First-principles data

Zr3Ti3Sn2Pb in P-62m by LDA -> calculated electronic band gap 0.00 eV
KFeF6 in R-3, on the lattice of KOsF6 by PBEsol -> calculated electronic band gap 1.45 eV
YAgCd in C2/m, on the lattice of YAgAl by HSE06 -> calculated electronic band gap 0.00 eV
rhombohedral MoVS2Te2 in R3m, #160 by HSE06+D3(BJ) -> calculated electronic band gap 0.00 eV
orthorhombic KAsS3 in Immm, #71 by HSE06 -> calculated electronic band gap 2.44 eV
hexagonal Sn3Pd2 in P6_3/mmc, #194, -3% equibiaxial strain in (10-10) by HSE06 -> calculated electronic band gap 0.00 eV
monoclinic Sn2CuAg2Ni3 in Pm, #6 by HSE06 -> calculated electronic band gap 0.00 eV
rhombohedral Sn2STe in R-3m, #166 by rev-vdW-DF2 -> calculated electronic band gap 0.00 eV
rhombohedral RhIr3CaSr in R-3m, #166 by SG4 -> calculated electronic band gap 0.00 eV
rhombohedral GaSb2Se in R3m, #160, [0001]–[11-20] shear strain: +1.8% by HSE06+D3(BJ) -> calculated electronic band gap 0.00 eV
monoclinic ZrS3 in P2_1/m, #11, [001]–[010] shear strain: +4.5% by GFN1-xTB (tight binding) (remark: doubtful: it relaxed to a cell whose proportions differ from the given one's by over 8%) -> calculated electronic band gap 1.03 eV; vs expt.: unstrained ZrS3 (P21/m): optical gap = 2.0 eV (rounded literature value)
N2O in Pnma, +3.38% shear strain between [001] and [100] by r²SCAN+D3(BJ) -> calculated electronic band gap 6.20 eV
N in R-3c, +2.4% shear strain between [1-100] and [11-20] by HSE06+D3(BJ) -> calculated electronic band gap 9.37 eV; vs expt.: N2 (Pa-3): optical gap = 8.5 eV (film, 6 K, VUV absorption)
cubic In3ScN4 in P-43m, #215 by RS-DDH -> calculated electronic band gap 2.01 eV
trigonal Hf2ZrSe4Te2 in P3m1, #156 by rev-vdW-DF2 -> calculated electronic band gap 0.00 eV
TlSe-type GaInTe2, ε_[100] = +3%, uniaxial by HSE12 -> calculated electronic band gap 0.41 eV
B20 FeSi, at a pressure of 4 GPa by PBE0 -> calculated electronic band gap 1.95 eV; vs expt.: FeSi (P213) at ambient pressure: band gap = 0.04 eV (approximate, correlated semiconductor, low-temperature gap)
Ta3Nb in Cmcm, +3.38% shear strain between [001] and [100] by r2SCAN -> calculated electronic band gap 0.00 eV
cubic AuCr2Se4 in Fd-3m, #227, AFM ↑↑↓↓ by PBEsol -> calculated electronic band gap 0.00 eV
rhombohedral ZrNa2SeO6 in R-3, #148, -1% equibiaxial strain in (0001) by MS1 -> calculated electronic band gap 2.24 eV
Sr2NiCuP2 in P-6m2 by HISS -> calculated electronic band gap 0.00 eV
tetragonal TaTiRuO6 in P4_2nm, #102, (001)-plane biaxial strain: -1.5%, cell clamped out of plane by PBEsol -> calculated electronic band gap 0.00 eV
monoclinic PtBa4TeI2 in P2/m, #10 by HSE06 -> calculated electronic band gap 0.00 eV
CO2 in P42/mnm, at 4 GPa by HSE06 -> calculated electronic band gap 8.54 eV